* orthorhombic Na<sub>2</sub>CsRbSeS (Imm2, No. 44): PBEsol polycrystalline shear wave velocity 1.748 km s⁻¹, θ<sub>D</sub> from elastic constants 186.8 K
* MgCdS2 (P4/mmm), on the lattice of MgCdSe2: PBEsol (remark: doubtful: the gap is so narrow that the bands may be crossed or inverted) calculated band-gap energy 0.1 eV
* orthorhombic Bi<sub>6</sub>Cd<sub>4</sub>O<sub>13</sub> (Amm2, No. 38), with the lattice vectors of Ca<sub>4</sub>Bi<sub>6</sub>O<sub>13</sub>: MS-PBEl calculated direct band gap 2.063 eV
* hexagonal CuAgK<sub>2</sub>Te<sub>2</sub> (P-6m2, No. 187): GW (G0W0@HSE06) calculated direct band gap 1.663 eV
* CdSbS2Br (C2/m): HSE06 calculated band-gap energy 2.3 eV
* tetragonal Ru<sub>2</sub>WSi (P4/mmm, No. 123): PBEsol lowest zone-center optical phonon frequency (negative if imaginary) 138.3 cm⁻¹
* rhombohedral MnCd<sub>3</sub>Se<sub>4</sub> (R3m, No. 160): PET-OMat-S (machine-learned potential) (remark: not the ground state) elastic stiffness constant C<sub>44</sub> 12.83 GPa, Poisson's ratio (Voigt–Reuss–Hill average) 0.352, speed of sound (longitudinal, polycrystalline) 3.572 km s⁻¹, polycrystalline shear wave velocity 1.708 km s⁻¹, θ<sub>D</sub> from elastic constants 186.6 K
* β-Ge3N4 (P63/m), +2.4% shear strain between [1-100] and [11-20]: HSE06+BSE refractive index at 589 nm including excitonic effects 2.215; vs experimental value: unstrained Ge3N4 (Fd-3m): refractive index 2.4 (Brillouin scattering combined with laser ultrasonics)
* rhombohedral Cd<sub>4</sub>MgS<sub>5</sub> (R3m, No. 160), (11-20) biaxial strain, ε = -3.6%: HSE06 cell volume per atom 24 Å^3/atom
* WO3 (Pbcn), at 12 GPa: r2SCAN calculated direct band gap 2.083 eV; vs experimental value: WO3 (P21/c) at ambient pressure: smallest direct gap 3.5 eV (direct optical gap, photoelectrochemical)
* orthorhombic NiGe (Pnma, No. 62), uniaxial strain ∥ [010]: -3%: r2SCAN+rVV10 cell volume per atom 13 Å^3/atom; vs experimental value: unstrained NiGe (Pnma): volume 13.40 Å³/atom (diffraction)
* MgZnO2 (I41/amd), -0.75% biaxial strain in the (001) plane: DSH calculated band-gap energy 4.9 eV; vs experimental value: MgZnO2 (alloy, P63mc): band gap 4.5 eV (film)
* tetragonal RhVTi<sub>2</sub> (P4/mmm, No. 123): RPA@r2SCAN E<sub>form</sub> -0.4 eV per atom
* CaCdGa3 (F222): HSE06 calculated band-gap energy 0.0 eV
* tetragonal PdRuLa<sub>2</sub> (P4/mmm, No. 123): LDA calculated band-gap energy 0.0 eV
* orthorhombic Au<sub>2</sub>MgSiSe<sub>4</sub> (Pmn2<sub>1</sub>, No. 31): r2SCAN E<sub>form</sub> -0.5 eV per atom